Simulation summary

Compound, Space group, Case, Theory, Remark, Result, measured
tetragonal Al2GeSe, I-42d, P = 4 GPa, r2SCAN, -, second-order elastic constant C33 116.8 GPa; second-order elastic constant C44 48.29 GPa; Poisson's ratio (Hill) 0.300; polycrystalline longitudinal elastic wave velocity v_l 5.814 km s⁻¹; polycrystalline shear wave velocity 3.105 km s⁻¹; Debye temperature Θ_D from the average sound velocity 366.6 K, -
orthorhombic CoCu3, Cmmm, -, r2SCAN, -, density of states N(E) averaged over approximately E_F ± 0.2 eV 0.434 states/eV per atom; mean carrier speed at the Fermi energy 5.006 10⁵ m/s; electron spin polarization in an energy window around E_F -37.55 %; G_VRH 59.02 GPa; E_Hill 158.1 GPa; max. atomic spin moment m_s 1.962 μ_B, -
orthorhombic In3Al3PSb5, Pmm2, lattice fixed to that of In3Ga3PSb5, HSE06, -, density of states N(E) averaged over approximately E_F ± 0.4 eV 0.328 states/eV per atom, -
tetragonal FeMnPt4Ni4, P4mm, -, WC, not the ground state, density of states N(E) averaged over approximately E_F ± 0.2 eV 1.215 states/eV per atom; electron spin polarization in an energy window around E_F -41.95 %; max. atomic spin moment m_s 3.692 μ_B, -
4H-GeC, -, uniaxially strained by -3% along [0001], r2SCAN, -, volume per atom 12 Å³/atom, -
orthorhombic In7AlP8, Pmm2, -, OFR2, doubtful: it includes the strain energy of another functional's geometry, formation energy from the elements 0.0 eV/atom, -
monoclinic SnWSe4, C2/m, -, rVV10, -, calculated band gap 0.0 eV, -
triclinic ZrTa3Pt2Ge4, P-1, -, HSE06, doubtful: it includes the strain energy of another functional's geometry, formation energy from the elements -0.5 eV/atom, -
monoclinic C22H17N, C2, P = 4 GPa, HSE06+D3, -, calculated minimum direct band gap 3.572 eV, -
quaternary Heusler CrFeCoGe, F-43m, +0.8% biaxial strain in the (001) plane, PBEsol, -, total magnetic moment per atom 0.8 μB per atom, "unstrained CrFeCoGe (F-43m): saturation moment per atom = 0.75 μB (polycrystal, 5 K, M(H) in a PPMS)"
rhombohedral Sn5S2Se2Te, R3m, (10-10) in-plane biaxial strain of +1.6%, HSE06, -, c lattice constant 53.99 Å; ρ 5.611 g/cm³; avg. NN distance r_NN 2.833 Å; distance from sulfur to the closest atom in its first coordination shell 2.742 Å; distance from S to its farthest first-shell neighbor 3.191 Å; lattice strain perpendicular to the (10-10) planes -1.157 %, -
orthorhombic Si5Ge4Sn, Imm2, P = 4 GPa, HSE06, -, a 3.921 Å; b 3.926 Å; c lattice constant 27.82 Å; ρ 4.262 g/cm³; avg. NN distance r_NN 2.385 Å; distance from germanium to the closest atom in its first coordination shell 2.378 Å, -
tetragonal SrNiIrSn2, P4/nmm, -, PBEsol, -, density of states N(E) averaged over approximately E_F ± 0.2 eV 0.615 states/eV per atom, -
tetragonal RbMgNaTe2, I-4m2, -, PBEsol, -, G_VRH 7.38 GPa; E_Hill 19.39 GPa; second-order elastic constant C11 36.90 GPa; second-order elastic constant C12 9.50 GPa; second-order elastic constant C13 8.88 GPa, -
CH8N4O4S, P-1, -, r2SCAN+D3(BJ), -, formation energy from the elements -0.7 eV/atom, -
tetragonal HfZr4Zn, P4/mmm, -, PET-OMat-S (machine-learned potential), -, lowest optical phonon frequency at Γ (imaginary shown as negative) 61.40 1/cm, -
trigonal WSeTe, P3m1, -, rev-vdW-DF2, -, ρ 9.357 g/cm³; avg. NN distance r_NN 2.645 Å; a 3.410 Å; c lattice constant 20.64 Å; mean bond length between the W site and its 6 nearest neighbours 2.657 Å, -
tetragonal CuCo2GaTe4, I-42m, -, rSCAN, not the ground state; doubtful, density of states N(E) averaged over approximately E_F ± 0.2 eV 0.799 states/eV per atom, -
cubic Co2LiSi, Fm-3m, -, r2SCAN, -, second-order elastic constant C44 145.9 GPa; Poisson's ratio (Hill) 0.214; polycrystalline longitudinal elastic wave velocity v_l 7.627 km s⁻¹; polycrystalline shear wave velocity 4.599 km s⁻¹; Debye temperature Θ_D from the average sound velocity 705.4 K, -
rhombohedral Na3InCl6, R3, P = 4 GPa, HSE06, -, calculated minimum direct band gap 5.434 eV, -
cubic Cs2LiMnCl6, Fm-3m, -, PBEsol, -, formation energy from the elements -1.6 eV/atom, -
tetragonal PbMoO4, I4_1/a, P = 16 GPa, HSE06, -, volume per atom 13 Å³/atom, PbMoO4 (I41/a) at ambient pressure: volume = 14.88 Å³/atom (diffraction)
rhombohedral KZnN3O6, R3, -, SevenNet-l3i5 (machine-learned potential), -, lowest optical phonon frequency at Γ (imaginary shown as negative) 68.26 1/cm, -
tetragonal Ti8Cr, I4/mmm, -, BEEF-vdW, -, formation energy from the elements 0.1 eV/atom, -